Task: estimate the r²SCAN result for Ba$_{4}$Bi$_{3}$PZn$_{2}$ in No. 8.
Answer: formation energy per atom -0.95 eV per atom

Q: What does HSE06 give for Y4Au3Li in P4/mmm (+2.4% biaxial strain in the (001) plane)?
A: The N(E) within ~0.2 eV of E$_{F}$ is 0.505 states/eV per atom, the strain-induced change in total energy is 11.71 meV per atom and the mean in-plane stress σ$_{∥}$ (positive = tensile) is 2.929 GPa.

Q: What does SevenNet-0 (machine-learned potential) give for Pd$_{2}$Pt in No. 164 ((0001) plane strained biaxially by +3%) (remark: without LO-TO splitting)?
A: The highest-frequency Γ mode without LO–TO splitting is 158 cm^-1.

Q: What does HSE06 give for Ag2Ga2SSe3 in C2 (-0.8% biaxial strain in the (001) plane)?
A: The volume per atom is 24.1 Å³/atom.

Task: estimate the DSH result for CdCsLiTe$_{2}$ in No. 119.
Answer: calculated direct gap E$_{g}$,dir 2.816 eV

Task: estimate the LDA result for B1 AgBr.
Answer: volume per atom 21.8 Å³/atom
When it is measured, the volume is 24.07 Å³/atom (diffraction).

Task: estimate the r²SCAN result for AlCsS$_{2}$ in No. 15 (+1.6% axial strain in the [010] direction).
Answer: calculated direct gap E$_{g}$,dir 4.064 eV

Task: estimate the PBEsol result for GePPd$_{5}$ in No. 123 (remark: without LO-TO splitting).
Answer: highest-frequency Γ mode without LO–TO splitting 347 cm^-1

Task: estimate the r²SCAN result for rocksalt OSr in No. 225 (+1.5% axial strain in the [001] direction).
Answer: crystallographic density D$_{x}$ 4.938 g/cm³, mean nearest-neighbour (NN) spacing 2.577 Å, shortest center-to-vertex distance in the Sr coordination polyhedron 2.577 Å, d$_{max}$ from Sr to its first coordination shell 2.624 Å and mean transverse normal strain -0.300 %
In the lab, unstrained OSr (rock salt, Fm-3m) shows a density of 4.99 g/cm³ (300 K, X-ray density).

Q: What does r²SCAN give for AuPd$_{3}$W$_{2}$ in No. 25 (+0.8% axial strain in the [001] direction)?
A: The calculated bandgap energy is 0.00 eV.

Q: What does r²SCAN give for B$_{4}$HfMo in No. 71?
A: The crystallographic density D$_{x}$ is 9.493 g/cm³, the mean nearest-neighbour (NN) spacing is 1.995 Å, the lattice parameter a is 3.102 Å, the lattice constant b is 5.329 Å, the unit-cell parameter c is 6.724 Å and the average distance from the Mo site to its 12 nearest neighbors is 2.451 Å.

Task: estimate the vdW-DF-cx result for IrPt4 in I4/m.
Answer: volume per atom 15.0 Å³/atom

Q: What does HSE06 give for AuPtRhSc in No. 47 (remark: doubtful: it includes the strain energy of another functional's geometry)?
A: The formation energy per atom is -0.92 eV per atom.

Task: estimate the HSE06+D3(BJ) result for MgVI4 in R-3m (+1.2% uniaxial strain along [11-20]).
Answer: largest atomic spin magnetic moment 2.821 μ_B, strain-induced change in total energy 0.733 meV per atom and tension-positive uniaxial stress 0.620 GPa

Task: estimate the r²SCAN result for BiCdLi$_{2}$MgSb in No. 25 (shear strain of +1.8% between the [001] and [100] directions) (remark: without LO-TO splitting).
Answer: highest-frequency Γ mode without LO–TO splitting 313 cm^-1

Task: estimate the r²SCAN result for GaH$_{6}$Y in No. 166.
Answer: crystallographic density D$_{x}$ 4.001 g/cm³, mean nearest-neighbour (NN) spacing 1.797 Å, lattice parameter a 4.290 Å, unit-cell parameter c 12.87 Å and average distance from the Ga site to its 6 nearest neighbors 1.712 Å